Computed values

RbMoO(PO4)Cl (P4/nmm)
functional: r2SCAN+U
Neel temperature: 3.9 K
mean field temperature: 9.4 K
Curie Weiss temperature: -3.2 K
magnon bandwidth: 6.5 meV
fastest magnon speed: 4.5 km/s
expt.: Néel temperature = 7.8 K (by heat capacity, on a single crystal)

ZrHSCl (R3m)
functional: r2SCAN+rVV10 shifted to the HSE06 gap
refractive index at 589 nm (across c): 2.84
refractive index at 589 nm (along c): 2.45

GaHf4S8 (F-43m)
functional: r²SCAN
interband ε2 (3 eV): 5.7
interband ε2 (5 eV): 3.7

CsPdRhF6 (Imma)
functional: r²SCAN
distance to the next valence band of its spin: 0.05 eV

ScHf3 (P63/mmc)
functional: r²SCAN
remark: metallic, and in good metals electrons carry most of the heat
bulk over shear modulus: 1.57
longitudinal sound speed: 4.07 km/s
transverse sound speed: 2.39 km/s
mean sound speed: 2.65 km/s
Debye temperature: 279 K
minimum lattice thermal conductivity: 0.62 W/(m K)

CaMg5Rh2 (Immm)
functional: r²SCAN
unscreened plasma energy of free electrons: 4.54 eV
least unscreened plasma energy over polarisations: 4.35 eV
lowest plasmon: 9.79 eV
plasmonic quality −ε1/ε2 at 633 nm: 0.91
sunlight absorbed by an opaque piece: 31 %
daylight through a 10 nm film: 37 %

C12H8FeN10 (C2/m), 57Fe Mössbauer spectrum
functional: r2SCAN+rVV10
isomer shift against α-iron (Fe): 0.32 mm/s
quadrupole splitting (Fe): -0.35 mm/s
field gradient Vzz (Fe): -2.03 ×10²¹ V/m²
field gradient's asymmetry (Fe): 0.56

KGdHgSe3 (Cmcm)
functional: r2SCAN+rVV10
net moment: 0.00 μB/atom